BiScO3 [Cc], +3% biaxial strain in the (100) plane
functional: PET-OMat-S (machine-learned potential)
mean atomic volume: 14.7 Å^3/atom
expt.: unstrained BiScO3 (C2): volume = 13.73 Å³/atom (diffraction)